Computed values

formula  symmetry  case  functional  V/N [Å³ per atom]  experiment
Ca4AsPO  I4mm  -  GGA-PBEsol  21.6  -
Ba2Cu2CoO2Se2  I4/mmm  -  HSE  18.6  -
Ag$_2$Ta  Cmcm  -  EAM (force field)  17.7  -
BiBrS  P3m1  -  LDA  27.9  BiBrS (Pnma): volume = 26.00 Å³/atom (diffraction)
SbSc$_3$Se$_2$Te$_4$  R3m  -  SevenNet-l3i5+D3(BJ) (machine-learned potential)  27.5  -
AsCs$_2$Mg$_2$P  P4mm  -  PET-MAD-S 1.6 (machine-learned potential)  29.9  -
CsInSe$_2$  C2/c  -  LDA  34.4  -
AsB$_3$N$_2$  P3m1  -  GGA-PBEsol  8.1  -
Al$_2$Cu$_2$S$_2$SeTe  P1  -  GGA-PBEsol  20.8  -
Cd$_2$STe$_3$Zn$_2$  P3m1  -  AM05  28.6  -
InIrMgZr  F$\bar{4}$3m  +3% (001) biaxial strain  PET-OMat-S (machine-learned potential)  18.6  -
AgScSe$_2$  R3m  uniaxial [0001] strain of +3%  r²SCAN  24.0  -